Calculated properties

With PBE+rVV10L, we obtain for β-Co an elastic constant C12 of 181.6 GPa, an elastic constant C44 of 152.8 GPa, a largest spin moment on one atom of 1.637 μB, a Poisson's ratio (Hill average) of 0.295, a longitudinal speed of sound in a polycrystal of 6.311 km/s and a transverse speed of sound in a polycrystal of 3.405 km/s. As measured, it has a C12 of 160 GPa (298 K), a C44 of 92 GPa (298 K) and a Poisson's ratio of 0.337 (β (fcc), 298 K). As measured, Co (P63/mmc) has a longitudinal speed of sound of 5.73 km/s (polycrystal). As measured, Co (cubic close-packed (fcc), nanocrystalline, Fm-3m) has an ordered moment of 1.8 μB (film, 21.6 nm, for Co, 300 K, SQUID magnetometry). As measured, Co (fcc + hcp) has a transverse speed of sound of 2.98 km/s (polycrystal, cast, mixed 33% fcc and 67% hcp).